Calculated properties

fct FePt, at 12 GPa; OFR2; density of states within about 0.2 eV of the Fermi energy 0.569 states/eV per atom; Fermi velocity averaged over the Fermi surface 5.685 10⁵ m/s; spin polarization near E_F -34.04 %; highest spin magnetic moment among all atomic sites 2.881 Bohr magnetons; vs measured: FePt (P4/mmm): ordered moment 2.8 μB (for Fe, by neutron diffraction, on a bulk sample)
Nb3MoS8 in R3m, +3% biaxial strain in the (0001) plane; rVV10 (remark: without LO-TO splitting); ω_max(Γ) 366 cm^-1
Fr1 I2 K1 in R-3m, -3% biaxial strain in the (0001) plane; r²SCAN; calculated direct band gap 4.147 eV
Al2 As1 S3 Sc2 in Imm2; HSE12; density of states within about 0.4 eV of the Fermi energy 0.397 states/eV per atom; highest Γ-point phonon frequency of the simulation cell 307.6 cm^-1; Sc4AsS3–Al4AsS3 mixing energy (I4/mmm endmembers as reference) 97.68 meV atom⁻¹
InAl3AsP3 in Amm2; WC; calculated E_gap 0.9 eV
SbB3O6 in C2; GGA-PBEsol (remark: doubtful); directionally averaged hole effective mass (harmonic mean) 2.459 m₀
La1 Ni1 Sb2 in P4/nmm, +1% biaxial strain in the (110) plane; HSE; V/N 25 Å3/atom
Na3VS2Se2 in Fmm2; HSE; V/N 24 Å3/atom
I5 Li2 Na3 in Imm2; GGA-PBEsol; elastic Debye temperature θ_D 131.0 K
In1 Ni1 Sn1 in P42/mmc; PET-OMat-S (machine-learned potential); stiffness matrix element C44 12.58 GPa; Poisson's ratio (Voigt–Reuss–Hill average) 0.371; polycrystalline P-wave velocity 3.621 km s⁻¹; v_t (polycrystal) 1.640 km s⁻¹; elastic Debye temperature θ_D 201.1 K
Co2 Ga1 Ti1 in Fm-3m, +4.5% biaxial strain in the (001) plane; r²SCAN; V/N 13 Å3/atom; vs measured: unstrained Co2 Ga1 Ti1 (Fm-3m): volume 12.47 Å³/atom (diffraction)
Cl6 Cs1 Na2 Rh1 in R-3, at 2 GPa; LDA; calculated E_gap 1.8 eV